formula & space group & measured & functional & result \\
\hline
spinel ZnGa2O4 & - & Young's modulus = 227 GPa (polycrystal) & PBEsol & G 82 GPa; modulus of elasticity 215 GPa \\
monoclinic NiCrTe4 & P2/m & - & r²SCAN+rVV10 & cell volume per atom 24.6 Å3/atom \\
cubic Y12Ni6Sn & Im-3 & - & r2SCAN & calculated band-gap energy 0.00 eV \\
BiNb8Mo7O32 & Fmmm & - & r²SCAN+U & formation enthalpy -2.53 eV/atom \\